Tl3Br2I (P-6m2), +1% uniaxial strain along [0001]
functional: PBEsol
mean atomic volume: 37 Å³/atom

trigonal Ge3SeTe2 (P-3m1, #164)
functional: PET-OMat-S (machine-learned potential)
mean atomic volume: 26 Å³/atom

orthorhombic Rb2NiTe2 (Immm, #71)
functional: AM05
mean atomic volume: 34 Å³/atom

rhombohedral magnesium titanate (R3m, #160)
functional: r2SCAN
mean atomic volume: 12 Å³/atom
expt.: MgTiO3 (R-3): volume = 10.25 Å³/atom (diffraction)

CaPb5SnGeO2 (Amm2)
functional: PBEsol
mean atomic volume: 24 Å³/atom

orthorhombic Nb2TaGeO8 (Pmm2, #25)
functional: PBEsol
mean atomic volume: 11 Å³/atom

Ta2NbGe3 (P-3m1)
functional: PBEsol
mean atomic volume: 18 Å³/atom

tetragonal KLi2BN2 (I4/mmm, #139), ε_biax = +1.5% in the (110) plane
functional: PET-MAD-S 1.6 (machine-learned potential)
mean atomic volume: 12 Å³/atom

TaPtSi2 (P4/mmm)
functional: PET-OMAD-S (machine-learned potential)
mean atomic volume: 14 Å³/atom

trigonal scandium oxide (P-3m1, #164), +1.2% [11-20] uniaxial strain
functional: PBEsol
mean atomic volume: 11 Å³/atom
expt.: unstrained Sc2O3 (Ia-3): volume = 11.89 Å³/atom (296 K, diffraction)

HfZr3N4 (P-3m1), P-3m1 order with 12% unlike pairs
functional: PET-OMat-S (machine-learned potential)
mean atomic volume: 12 Å³/atom

rhombohedral Pb2SnTiO6 (R3m, #160), +1.6% [0001] uniaxial strain
functional: PET-OMat-S (machine-learned potential)
mean atomic volume: 14 Å³/atom